DFT results

crystal, space group, system, method, remark, result, measured
Ta4Re, "I4/m, tetragonal", at a pressure of 15 GPa, LAK, -, DOS near E_F (about ±0.2 eV) 0.703 states/eV per atom, -
Sr2BiI, "R-3m, rhombohedral", -, r2SCAN, -, m_e* 0.39 m_0, -
W3MoSe6Te2, "Pmm2, orthorhombic", -, GW (G0W0@PBE), -, calculated bandgap energy 1.25 eV, -
URhAl, P-62m, +1.5% uniaxial strain along [0001], PBEsol, -, lattice parameter a 6.665 angstrom; lattice parameter c 4.197 angstrom; ρ_calc 11.35 g cm⁻³; avg. NN distance r_NN 2.693 angstrom; distance from aluminum to the closest atom in its first coordination shell 2.612 angstrom; largest Al–ligand distance in the first coordination shell 3.244 angstrom, unstrained URhAl (P-62m): a = 6.965 Å
TiSeO, "P31, trigonal", -, DD-r2SCANH, -, calculated bandgap energy 2.56 eV, -
Ca6HfS8, Fm-3m, -3% uniaxial strain along [111], MACE-MPA-0 (machine-learned potential), -, mean atomic volume 24.1 Å³/atom, -
B-Ta2O5, -, -, GW (G0W0@r2SCAN), -, calculated lowest direct band-gap energy E_dir 4.901 eV, "Ta2O5 (Amm2): band gap 4.0 eV (powder, diffuse reflectance)"
HfMoPtS6, "Cm, monoclinic", -, rVV10, -, calculated bandgap energy 0.00 eV, -
Co3Pt, I4/mmm, "-4.5% uniaxial strain along [001], other dimensions held", BEEF-vdW, -, DOS near E_F (about ±0.2 eV) 1.044 states/eV per atom; spin polarization near E_F -68.60 %; largest local magnetic moment (spin contribution) 1.720 μB, -
CuAu-type NiPt, -, "(100) in-plane biaxial strain of +2.4%, no out-of-plane cell relaxation", LDA, -, net spin moment 0.39 Bohr magnetons per atom, "unstrained NiPt (disordered, Fm-3m): saturation moment per atom 0.25 μB (disordered, vibrating sample magnetometer)"
La4Rh2Cu3Au, "Cm, monoclinic", biaxially strained by -1% in the (001) plane, vdW-DF-C09, -, DOS near E_F (about ±0.2 eV) 0.630 states/eV per atom, -
TiPt2Al5, "I4/mmm, tetragonal", "+2.4% [100] uniaxial strain, lateral dimensions fixed", MN12-L, -, DOS near E_F (about ±0.2 eV) 0.282 states/eV per atom, -
trirutile-type NiTa2O6, -, -, r2SCAN, -, largest local magnetic moment (spin contribution) 1.677 μB, "ordered moment 1.6 μB (for Ni, 1.5 K, neutron powder diffraction)"
Hf8SiC3, "R-3m, rhombohedral", -, PBEsol, -, formation enthalpy -0.51 eV per atom, -
c-BN, -, -, LDA, -, calculated bandgap energy 4.38 eV, "band gap 6.4 eV (zincblende, 300 K, indirect)"
MnPd2Au, "Fm-3m, cubic", -, LDA, -, mean atomic volume 14.7 Å³/atom, -
Mg2Fe2Ge2N, "C2/m, monoclinic", biaxially strained by +1.5% in the (010) plane, PBEsol, -, mean atomic volume 14.2 Å³/atom, -
MgHg2SSe2, P3m1, -, PET-OMat-S (machine-learned potential), without LO-TO splitting, highest phonon wavenumber at q = 0 (without LO–TO splitting) 218 1/cm, -
C2H6Hg2O6S2, "C2/c, monoclinic", at a pressure of 6 GPa, RS-DDH, -, calculated lowest direct band-gap energy E_dir 5.266 eV, -
LaNiO2, "R-3m, rhombohedral", -, PBEsol, -, formation enthalpy -2.19 eV per atom, -
CrRuFeGa, F-43m, -, LAK, -, net spin moment 0.94 Bohr magnetons per atom, -
Ta2WVS8, Imm2, -, LDA, -, formation enthalpy -1.29 eV per atom, -
Tl2BaCd2Se4, "C2/m, monoclinic", -, WC, -, calculated lowest direct band-gap energy E_dir 1.391 eV, -
Y3Ni2MnAl3, P-62m, -2.25% biaxial strain in the (0001) plane, vdW-DF-cx, -, DOS near E_F (about ±0.2 eV) 0.730 states/eV per atom; spin polarization near E_F 6.28 %; largest local magnetic moment (spin contribution) 2.540 μB, -